gamma-LiBO₂ by HSE => theoretical least direct gap 9.28 eV; vs measured: LiBO2 (P21/c): optical gap = 7.56 eV (vacuum-UV transmission cutoff)
lithium manganese arsenide (LiMnAs) [P4/nmm] by HSE => theoretical least direct gap 1.90 eV, density 4.04 g/cm³; vs measured: density = 4.02 g/cm³ (LiMnP type, measured density)